Computed values

Crystal & Space group & Case & expt. & Method & Remark & Result \\
\hline
Zr3SiO8 & P-43m & Hf substituting for Si, 1 in 4 & - & WC & - & calculated widest DOS gap near the Fermi level E$_{F}$ 3.968 eV; calculated electronic gap between occupied and empty levels 3.968 eV \\
RuNi & #166 & (10$\bar{1}$0) facet, 5.3 Å film & - & DFT (PBE) & - & specific surface energy 2.52 J m-2 \\
ScGaIn2O6 & R3 & - & - & DFT (PBEsol) & - & reciprocal of the direction-averaged inverse hole effective mass 1.978 m₀; energy relative to the composition-weighted average of ScInO$_{3}$ and GaInO$_{3}$ in their R$\bar{3}$ forms 14.44 meV atom⁻¹ \\
Ga$_{5}$AlAs$_{6}$ & #6 & neutral gallium-site vacancy (site 1 of 5), 24-atom cell & - & r2SCAN meta-GGA & - & calculated widest DOS gap near the Fermi level E$_{F}$ 0.929 eV; calculated electronic gap between occupied and empty levels 0.000 eV \\
WMoS$_{3}$Te & #156 & under -1.5% of biaxial strain in the (0001) plane (on the ordered crystal's own axes) & - & PBE+D3(BJ) & - & a 3.186 Å; cell length c 12.53 Å \\
rutile HfO2 & P42/mnm & (001) surface, 4.8 Å film & HfO2 (phase not stated): electron affinity = 2.5 eV & vdW-DF-C09 & - & EA 1.86 eV \\
Cd$_{3}$SSe$_{2}$ & #71 & (001) facet, 11.8 Å film & - & r2SCAN meta-GGA & doubtful: the gap is so narrow that the bands may be crossed or inverted & calculated minimum direct energy gap 0.131 eV \\
TiTaAl$_{4}$ & #38 & - & - & DFT (PBEsol) & - & N(E) within ~0.2 eV of E$_{F}$ 0.425 states/eV per atom \\
hexagonal ReB$_{2}$ & #194 & phosphorus replacing boron, 1 in 16 & - & TPSS & - & N(E) within ~0.4 eV of E$_{F}$ 0.171 states/eV per atom \\
Ni4AuCuSn2 & R-3m & neutral Au-on-Ni antisite (next to 1 Au, 3 Cu, 6 Ni and 4 Sn), 32-atom cell & - & WC & - & N(E) within ~0.4 eV of E$_{F}$ 0.514 states/eV per atom \\
SnGeSTe & #8 & (010) facet, 8.4 Å film & - & WC & - & calculated E$_{gap}$ 0.82 eV \\
Hg$_{2}$ZnTe$_{3}$ & #1 & bismuth replacing tellurium (site 5 of 6), 1 in 12 & - & PBE+D3 & - & calculated electronic gap between occupied and empty levels 0.000 eV \\
AlBN$_{2}$ & #115 & neutral boron-site vacancy, 64-atom cell, from the pure elements & - & SevenNet-0 (machine-learned potential) & - & E$_{f}$ 6.00 eV \\
chalcopyrite AgGaS$_{2}$ & #122 & (110) facet, 8.2 Å film & - & DFT (PBE) & - & EA 4.38 eV \\
RhPt & #123 & (110) facet, 3.8 Å film & - & DFT (PBEsol) & - & average nearest-neighbor distance 2.624 Å; slab thickness d between the centres of the outermost atoms 1.820 Å; shortest interatomic distance d$_{min}$ 2.617 Å \\
ordered Hf$_{0.5}$Zr$_{0.5}$C & #166 & nitrogen replacing carbon, 1 in 14 & - & DFT (PBEsol) & - & a 3.275 Å; cell length c 16.04 Å; average nearest-neighbor distance at the 6-coordinate dopant site 2.317 Å; change in cell volume per atom -0.434 % \\
periclase (MgO) & - & (001) facet, 17.0 Å film & MgO (Fm-3m): electron affinity = 1 eV & HSE06 hybrid DFT & - & EA 1.41 eV \\
GaAl$_{2}$P$_{2}$As & #44 & neutral interstitial oxygen, 30-atom cell, from the pure elements & - & DFT (PBE) & doubtful: it includes the strain energy of another functional's geometry & E$_{f}$ -1.61 eV \\
orthorhombic PtGe & - & (001) facet, 12.1 Å film & - & r2SCAN meta-GGA & - & WF 4.70 eV \\
PtSn$_{4}$ & #68 & (001) facet, 13.1 Å film & PtSn4 (orthorhombic PtSn4, Ccce): work function = 4.7 eV (film, (010) face, photoemission secondary electron cut-off) & DFT (PBE) & - & WF 4.20 eV \\
RuSn$_{2}$ & #140 & arsenic replacing tin, 25% As & - & DFT (PBE) & - & N(E) within ~0.4 eV of E$_{F}$ 0.532 states/eV per atom \\
rock-salt TiN & Fm-3m & (001) surface, 10.6 Å film & - & SevenNet-l3i5 (machine-learned potential) & - & specific surface energy 1.68 J m-2 \\
CsMoFeP2 & I-4m2 & (100) surface, 7.9 Å film & - & DFT (PBE) & - & specific surface energy 0.91 J m-2 \\
W$_{3}$Ge$_{2}$Si$_{4}$ & #12 & (001) facet, 13.7 Å film & - & PBE+SOC & - & calculated E$_{gap}$ 0.00 eV \\